Benchmark for AgCuS (Cmc21)

Volume: calculated: DFT-r2SCAN 18.35 Å³/atom | measured: 17.83 Å³/atom (298 K, diffraction)
Band gap: calculated: DFT-r2SCAN 0.20 eV | measured: 0.9 eV (room-temperature orthorhombic (beta), optical diffuse reflectance); 1.25 eV (room-temperature orthorhombic (beta), powder, 300 K, diffuse reflectance)